Simulation summary

vdW-DF predicts that SrTiO3 in P4mm, no. 99 has an average volume per atom of 12.7 Å³ per atom. When SrTiO3 (Pm-3m) is measured, the volume is 11.91 Å³/atom (diffraction).